First-principles data

[MACE-MPA-0 (machine-learned potential)] Al2 Ga1 In3 N6 (No. 8) (remark: without LO-TO splitting): highest phonon wavenumber at q = 0 (without LO–TO splitting) = 698 1/cm
[DFT (PBE)] Ni1 Si1 Ta1 (No. 216) (remark: without LO-TO splitting): highest phonon wavenumber at q = 0 (without LO–TO splitting) = 297 1/cm
[DFT (PBE)] Br2 Ge1 I1 Rb1 (No. 123) (remark: without LO-TO splitting): highest phonon wavenumber at q = 0 (without LO–TO splitting) = 70 1/cm
[DFT (LDA)] SiC (silicon carbide) (No. 194), +2% [11-20] uniaxial strain, lateral dimensions fixed (remark: without LO-TO splitting): highest phonon wavenumber at q = 0 (without LO–TO splitting) = 770 1/cm [measured: unstrained SiC (3-layer polytype, F-43m): highest zone-centre phonon = 795 cm⁻¹ (Raman)]
[PET-OMAD-S (machine-learned potential)] Al1 In5 N3 Sb3 (No. 6) (remark: without LO-TO splitting): highest phonon wavenumber at q = 0 (without LO–TO splitting) = 703 1/cm
[DFT (PBE)] Al6 N1 P5 (No. 157) (remark: without LO-TO splitting): highest phonon wavenumber at q = 0 (without LO–TO splitting) = 577 1/cm
[DFT (PBE)] Mg1 Na1 Sb1 (No. 129), (001)-plane biaxial strain: -3.6%, cell clamped out of plane (remark: without LO-TO splitting): highest phonon wavenumber at q = 0 (without LO–TO splitting) = 293 1/cm
[MACE-MPA-0 (machine-learned potential)] Al1 Bi2 Mn1 O6 (No. 87) (remark: without LO-TO splitting): highest phonon wavenumber at q = 0 (without LO–TO splitting) = 648 1/cm
[DFT (PBE)] NiPd3 (Pm-3m) (remark: without LO-TO splitting): highest phonon wavenumber at q = 0 (without LO–TO splitting) = 222 1/cm
[rigid-ion Morse (force field)] t-zirconium dioxide, (001) in-plane biaxial strain of +3.6% (remark: doubtful; without LO-TO splitting): highest phonon wavenumber at q = 0 (without LO–TO splitting) = 730 1/cm [measured: unstrained ZrO2 (tetragonal, P42/nmc): highest zone-centre phonon = 648 cm⁻¹ (powder, Raman spectroscopy)]
[PET-OMat-S+D3(BJ) (machine-learned potential)] In1 S1 Sb1 Te2 (No. 160) (remark: without LO-TO splitting): highest phonon wavenumber at q = 0 (without LO–TO splitting) = 214 1/cm
[Stillinger-Weber (force field)] ordered Mo0.5W0.5Te2, sheet, ε_biax = -0.75% in plane (remark: without LO-TO splitting): highest phonon wavenumber at q = 0 (without LO–TO splitting) = 315 1/cm
[DFT (PBEsol)] YAlO3 (yttrium orthoaluminate) (No. 167), (0001) in-plane biaxial strain of -0.5% (remark: without LO-TO splitting): highest phonon wavenumber at q = 0 (without LO–TO splitting) = 773 1/cm
[PET-OMAD-S (machine-learned potential)] GeSe (germanium selenide), sheet, εxx = +4.8%, other strain components zero, x ∥ shortest lattice vector (remark: without LO-TO splitting): highest phonon wavenumber at q = 0 (without LO–TO splitting) = 239 1/cm
[DFT (PBEsol)] zircon-type scandium phosphate, (001) in-plane biaxial strain of +0.5% (remark: without LO-TO splitting): highest phonon wavenumber at q = 0 (without LO–TO splitting) = 1051 1/cm
[DFT (PBE)] ordered Hf0.5Zr0.5O2 (No. 115), (001)-plane biaxial strain: +3.6%, cell clamped out of plane (remark: without LO-TO splitting): highest phonon wavenumber at q = 0 (without LO–TO splitting) = 588 1/cm
[PBE+D3(BJ)] ordered Cd0.5Zn0.5Se (No. 156), pressure: 6 GPa (remark: without LO-TO splitting): highest phonon wavenumber at q = 0 (without LO–TO splitting) = 245 1/cm
[MACE-MPA-0 (machine-learned potential)] Ti2GaAl (P4/mmm) (remark: without LO-TO splitting): highest phonon wavenumber at q = 0 (without LO–TO splitting) = 285 1/cm
[DFT (PBE)] rock-salt hafnium carbide, (001)-plane biaxial strain: -2.4%, cell clamped out of plane (remark: without LO-TO splitting): highest phonon wavenumber at q = 0 (without LO–TO splitting) = 497 1/cm
[DFT (PBEsol)] Hg1 N1 Sr1 (No. 131) (remark: without LO-TO splitting): highest phonon wavenumber at q = 0 (without LO–TO splitting) = 546 1/cm
[DFT (r2SCAN)] LiRhSc2 (Fm-3m) (remark: without LO-TO splitting): highest phonon wavenumber at q = 0 (without LO–TO splitting) = 400 1/cm
[PET-OMAD-S (machine-learned potential)] ordered VSi0.5Ge0.5 (No. 47) (remark: without LO-TO splitting): highest phonon wavenumber at q = 0 (without LO–TO splitting) = 391 1/cm
[DFT (LDA)] BaHI (barium hydride iodide) (No. 129) (remark: without LO-TO splitting): highest phonon wavenumber at q = 0 (without LO–TO splitting) = 817 1/cm
[rigid-ion Morse (force field)] Al2SnO5 (Cmcm) (remark: without LO-TO splitting): highest phonon wavenumber at q = 0 (without LO–TO splitting) = 930 1/cm